- BaIr₂Cu (R3m), (0001) plane strained biaxially by -3.6%: r2SCAN+SOC V/N 22 A^3/atom
- YGaAl₂N₄ (Pmm2): DFT-PBEsol V/N 12 A^3/atom
- SrCaAg₂Cu₂Si₄ (C222): DFT-HSE06 bulk elastic modulus 82 GPa
- CsCl-type CsBr: SCAN+rVV10 V/N 39 A^3/atom
- Al₂Te₃ (R3̄m): DFT (LDA) V/N 26 A^3/atom
- TiP-type ZrAs: DFT-PBEsol intrinsic resistivity at 300 K 31 micro-ohm cm; vs measured: resistivity 393 μΩ cm (powder, 300 K, four-lead)
- Ti3WIr2 (P4/mmm): DFT-PBEsol bulk resistivity × MFP, c direction 22.82 10⁻¹⁶ Ω m²
- CuGeSbTe (R3m): DFT-r2SCAN lowest zone-center optical phonon frequency (negative if imaginary) 42.84 cm⁻¹
- Y2PtN2 (I4/mmm): MACE-MPA-0 (machine-learned potential) (remark: without LO-TO splitting) highest optical phonon frequency at Γ 422 cm⁻¹
- Mg3Zn2Se5 (I-4m2): DFT-PBEsol V/N 25 A^3/atom
- MnCo₂Sn₃ (Cmmm), +2% biaxial strain in (100), no Poisson relaxation: DFT-r2SCAN total magnetic moment per atom 1.0 Bohr magnetons per atom
- Y₂ZnAl (Immm): DFT-HSE06 mean density of states in a window of roughly ±0.4 eV centred on E_F 0.466 states/eV per atom
- CaAg₂GeS₄ (I222), under uniaxial strain of -0.75% in the [100] direction: AM05 strain-induced change in total energy 0.186 meV atom⁻¹, uniaxial tensile stress (negative in compression) -0.382 GPa
- Ti2GaN (R-3m): DFT-r2SCAN unit cell dimension a 2.992 Å, c-axis lattice parameter 20.01 Å, calculated density 5.763 g/cm3, average nearest-neighbour interatomic distance 2.254 Å; vs measured: Ti2GaN (P63/mmc): density 5.75 g/cm³ (theoretical density from lattice parameters)
- Cr₃MnGa₂ (P4mm): MACE-MPA-0 (machine-learned potential) VRH shear modulus G 95.26 GPa, E_Hill 230.5 GPa, stiffness matrix element C11 217.7 GPa, stiffness matrix element C12 78.52 GPa, stiffness matrix element C13 84.75 GPa, stiffness matrix element C33 266.2 GPa
- Ba₄MgTe₅ (I4/mmm): BLYP harmonic mean of the directional hole effective masses 0.523 m0